Calculations on a two-dimensional structure of Ti2Sn2S7Se (uniaxial strain εxx = +3.2%, x ∥ shortest lattice vector) with PBEsol (remark: doubtful) yield a total energy per atom referenced to zero strain of 5.847 meV atom⁻¹.
With PBE, we obtain for PbSiCSn (space group P3m1) an atomic volume of 23.0 Å^3/atom.
With r2SCAN+rVV10, we obtain for the titanium tin nitride TiSnN2 (space group R-3m) (under 7.5 GPa) an atomic volume of 11.7 Å^3/atom.
With LDA, we obtain for δ1-MoN ((0001) biaxial strain, ε = +0.8%) a DOS near EF (about ±0.2 eV) of 0.528 states/eV per atom, a mean magnitude of the group velocity on the Fermi surface of 6.370 10⁵ m/s, a total energy per atom referenced to zero strain of 2.741 meV atom⁻¹ and a mean in-plane normal stress in the tension-positive convention of 5.369 GPa.
Calculations on Fe2PdNi intermetallic (space group P4/mmm) ((001) biaxial strain, ε = +1.5%) with PBEsol yield a DOS near EF (about ±0.2 eV) of 0.648 states/eV per atom, a spin polarization near the Fermi level of -51.43 %, a max. atomic spin moment ms of 2.767 μ_B, a total energy per atom referenced to zero strain of 4.976 meV atom⁻¹ and a mean in-plane normal stress in the tension-positive convention of 4.303 GPa.
Calculations on Pt2CuAl intermetallic (space group P4/mmm) (+1.2% uniaxial deformation along [001]) with PBEsol yield an average Poisson strain of -0.445 %.
With BLYP, we obtain for MgSnN2 (space group R3m) an enthalpy of formation of -0.35 eV/atom.
Calculations on the hafnium niobium vanadium nitride Hf2NbVN4 (space group C2/m) with SevenNet-l3i5 (machine-learned potential) yield a bulk modulus K of 246 GPa.
With r2SCAN+D3(BJ), we obtain for ordered Sn0.875Si0.125 (space group Cm) ((001) biaxial strain, ε = -0.75%) a calculated band gap of 0.00 eV.
Calculations on the barium strontium titanium oxide BaSrTi2O6 (space group Amm2) with PBEsol yield an atomic volume of 12.2 Å^3/atom.
With MACE-MPA-0 (machine-learned potential), we obtain for TaMoCo4 intermetallic (space group F-43m) an enthalpy of formation of -0.09 eV/atom.
Calculations on TlO4Cl (space group F-43m) ((001) biaxial strain, ε = -1.5%) with LDA yield an atomic volume of 15.8 Å^3/atom. When unstrained TlO4Cl (F-43m) is measured, the volume is 18.36 Å³/atom (diffraction).
Calculations on the cadmium mercury selenide Cd2HgSe3 (space group P3m1) with PBEsol yield an elastic tensor component C44 of 12.76 GPa, a Poisson's ratio (Voigt–Reuss–Hill average) of 0.371, a longitudinal acoustic velocity (polycrystalline average) of 3.337 km/s, a speed of sound (shear waves, polycrystal) of 1.510 km/s and a Debye characteristic temperature from elastic data of 166.0 K.
Calculations on Sb (space group Pm-3m) (at 1 GPa) with PBE+D3(BJ) yield a bulk modulus K of 69 GPa. When Sb (R-3m) at ambient pressure is measured, the bulk modulus is 39.7 GPa.
Calculations on the aluminum selenide Al2Se3 (space group R3) with r²SCAN yield a harmonic mean of the directional hole effective masses of 1.263 m_e.
With PET-MAD-S 1.6 (machine-learned potential), we obtain for CsSnBrI2 perovskite (space group P4/mmm) an elastic tensor component C44 of 5.67 GPa, a Poisson's ratio (Voigt–Reuss–Hill average) of 0.288, a longitudinal acoustic velocity (polycrystalline average) of 2.579 km/s, a speed of sound (shear waves, polycrystal) of 1.408 km/s and a Debye characteristic temperature from elastic data of 131.4 K.
Calculations on Zr2HfTiO8 (space group P1) (+1% biaxial strain in the (100) plane) with LDA yield a strain perpendicular to the (100) plane of -0.699 %.
Calculations on HgZnS2 (space group P3m1) with SevenNet-0 (machine-learned potential) yield a lowest zone-centre optic mode frequency (negative when imaginary) of 45.84 1/cm.
With PBE, we obtain for the indium manganese oxide InMnO3 (space group P63/mmc) (with the lattice vectors of InCoO3) a DOS near EF (about ±0.2 eV) of 0.167 states/eV per atom and a spin polarization near the Fermi level of -15.32 %.
Calculations on the yttrium scandium indium nitride YSc4InN6 (space group Cm) (-4.5% axial strain along [010] at fixed cross-section) with r²SCAN yield an electron effective mass of 0.31 m_e.
Calculations on Sc3In2N5 (space group I4/mmm) with PBEsol yield an atomic volume of 11.7 Å^3/atom.
Calculations on Cd4ZnSeS4 (space group Cm) (-1.2% uniaxial deformation along [010]) with PBEsol yield a first-shell Se bond distance (max.) of 2.613 angstrom and an average Poisson strain of 0.409 %.
With MACE-MPA-0+D3(BJ) (machine-learned potential), we obtain for ordered MoSe1.5Te0.5 (space group P3m1) (-1.5% uniaxial deformation along [11-20]) (remark: without LO-TO splitting) a highest-frequency Γ mode without LO–TO splitting of 332 1/cm.
Calculations on ordered Mg0.75Zn0.25Te (space group Cmmm) (+1.5% uniaxial deformation along [001]) with r²SCAN yield an atomic volume of 26.2 Å^3/atom.